| Crystal | Symmetry | Case | Functional | Remark | Result | measured |
|---|---|---|---|---|---|---|
| Ba2AuO2I | R-3m, No. 166 | - | PBEsol | - | V/N 27.8 Å³/atom | - |
| Nb3Au | Pm-3n, No. 223 | - | r2SCAN | - | B_0 193 GPa | - |
| CoB | I4_1/amd, No. 141 | -0.5% equibiaxial strain in (001) | HSE06 | - | theoretical band gap 0.00 eV | unstrained CoB (Pnma): band gap = 0 eV (a metal, no gap) |
| Sb4Se2S3 | C2/c, No. 15 | - | rev-vdW-DF2 | - | V/N 29.6 Å³/atom | - |
| hexagonal LiO | P63/mmc | -3% biaxial strain in the (10-10) plane | GW (G₀W₀@HSE06) | - | theoretical E_g (direct) 6.974 eV | unstrained LiO (P63/mmc): optical gap = 3.0 eV (powder, 295 K, UV/Vis diffuse reflectance) |
| TiAg2Al5 | I4/mmm, No. 139 | - | PBEsol | - | lowest optical phonon frequency at Γ (imaginary shown as negative) 86.70 cm^-1 | - |
| NaPb4Ta3O12 | Im-3m, No. 229 | - | vdW-DF2 | - | electron effective mass 0.28 m_0 | - |
| Pd8Al | I4/mmm, No. 139 | - | EAM (force field) | - | B_0 172 GPa | - |
| Ni6Ga2Al | C2/m, No. 12 | - | r²SCAN+rVV10 | - | theoretical band gap 0.00 eV | - |
| Pb2TiSnO6 | Pmm2, No. 25 | - | mTASK | - | theoretical band gap 3.49 eV | - |
| Ta6PtAl | Pm-3 | on the lattice of V6PtAl | MACE-MPA-0 (machine-learned potential) | - | speed of sound (longitudinal, polycrystalline) 5.854 km s⁻¹; v_t (polycrystal) 2.877 km s⁻¹; θ_D from elastic constants 400.1 K | - |
| AuAl8 | I4/mmm | +0.75% biaxial strain in the (100) plane | MACE-MPA-0 (machine-learned potential) | - | energy difference ΔE with respect to the unstrained lattice 0.481 meV atom⁻¹; mean in-plane stress σ_∥ (positive = tensile) 0.646 GPa | - |
| Ti3Ni2Al | P4/mmm | - | PET-OMat-S (machine-learned potential) | without LO-TO splitting | maximum zone-center phonon frequency (no LO-TO splitting) 309 cm^-1 | - |
| Fe3Al | I4/mmm, No. 139 | -2% equibiaxial strain in (001) | PBEsol | - | cell length a 3.908 Å; lattice parameter c 11.89 Å; ρ 7.117 g/cm^3; average nearest-neighbor distance 2.450 Å; shortest Al–neighbor distance in the first coordination shell 2.447 Å; longest Al bond length in the first coordination shell 2.462 Å | unstrained Fe3Al (Fm-3m): density = 6.72 g/cm³ |
| Mg2Ge | Pnma, No. 62 | - | r2SCAN | - | density of states within about 0.4 eV of the Fermi energy 0.150 states/eV per atom; structural energy difference relative to the Fm-3m form 93.78 meV atom⁻¹ | - |
| ReAgF6 | R-3, No. 148 | - | r2SCAN | - | formation energy from the elements -2.02 eV/atom | - |